We ran SevenNet-0 (machine-learned potential) on FeB (Pnma) and found that its average volume per atom is 8.0 Å3/atom. When FeB (Pnma) is measured, the volume is 8.23 Å³/atom (300 K, diffraction).

We ran r2SCAN meta-GGA on anyuiite (AuPb2) and found that its average volume per atom is 26.2 Å3/atom. As measured, it has a volume of 25.13 Å³/atom (diffraction).

We ran PET-MAD-S 1.6 (machine-learned potential) on Ga10SbP7As2 (Pm) and found that its average volume per atom is 21.5 Å3/atom.

When MgHgSe2 (R3m) is calculated with SevenNet-0 (machine-learned potential), the average volume per atom is 28.9 Å3/atom.

We ran PBE+D3(BJ) on SnGeS2Se2 (Pm) and found that its average volume per atom is 22.4 Å3/atom.

We ran DFT (PBEsol) on AgLiCl2 (R-3m) and found that its average volume per atom is 18.4 Å3/atom.

When Co2NiSi6 (Immm) is calculated with DFT (PBE), the average volume per atom is 13.0 Å3/atom.

When BaSr3F8 (Pm-3m) is calculated with DFT-LDA, the average volume per atom is 16.0 Å3/atom.